DFT results

Experiment gives BaEr2CuO5 (Pnma) a = 12.12, b = 5.613, c = 7.093 Å (diffraction, on the paper's own axes). r2SCAN+D3 gives Er-211 (BaEr2CuO5) in Pnma, No. 62 a lattice constant a of 12.022 Å, a b-axis length of 5.599 Å and a unit-cell parameter c of 7.041 Å.